DFT results

When rocksalt CoO is calculated with HSE06, the maximum local moment m_max is 2.61 μ_B, the magnetization is 0.00 T and the energy of the lowest non-ferromagnetic order relative to the ferromagnetic state is -67 meV per magnetic atom. In the lab, CoO (Fm-3m) shows an ordered moment of 3.98 μB (for Co).